Crystal  Space group  Method  Band gap Eg neglecting spin-orbit coupling (r2SCAN) [eV]  experiment
tetragonal AcAsOZn  P4/nmm, tetragonal  r2SCAN  0.69  -
triclinic C16H19BrO3S  P-1, triclinic  r2SCAN  3.48  -
cubic F3Ir  Fd-3m, cubic  r2SCAN  1.89  -
hexagonal Mg2MoN4W  P-6m2, hexagonal  r2SCAN  0.68  -
orthorhombic CaN4Sc2Si  Cmcm, orthorhombic  r2SCAN  1.49  -
hexagonal Li2O2  P-62m, hexagonal  r2SCAN  2.61  Li2O2 (P63/mmc): optical gap 3.0 eV (powder, 295 K, UV/Vis diffuse reflectance)
rhombohedral IO6Ra2Rb  R-3, rhombohedral  r2SCAN  3.42  -
LuBiO3  R3c  r2SCAN  3.48  -
monoclinic IrSnTe  P21, monoclinic  r2SCAN  0.64  -
monoclinic HKO8P2Zr  P2/c, monoclinic  r2SCAN  5.00  -
V2MoO8  C2/m  r2SCAN  0.11  -
LiTl3Te2Se6  C2/m  r2SCAN  0.25  -
trigonal CsKTe2Tl2  P-3m1, trigonal  r2SCAN  1.59  -
orthorhombic K2O3Si  Cmce, orthorhombic  r2SCAN  5.03  -
trigonal As2Mg2Zn  P3m1, trigonal  r2SCAN  0.97  -
orthorhombic B2Ge2O8Sr  Pnma, orthorhombic  r2SCAN  4.69  -
monoclinic C3H8O6P2Zn  P21/c, monoclinic  r2SCAN  5.87  -
monoclinic AtHLi  C2/m, monoclinic  r2SCAN  4.64  -
SrAg2(CO3)2  P-3  r2SCAN  2.71  -
orthorhombic CHAgO2  Pccn, orthorhombic  r2SCAN  2.98  -
CuAt  I4/m  r2SCAN  0.57  -
BS  P-3m1  r2SCAN  2.33  BS (rhombohedral (r-BS), R-3m): optical gap 3.1 eV (powder, absorption onset at 400 nm, p-type, UV-vis absorption)
orthorhombic CuGaO4Pd  Imma, orthorhombic  r2SCAN  0.19  -
CaAu2F12  C2  r2SCAN  2.48  -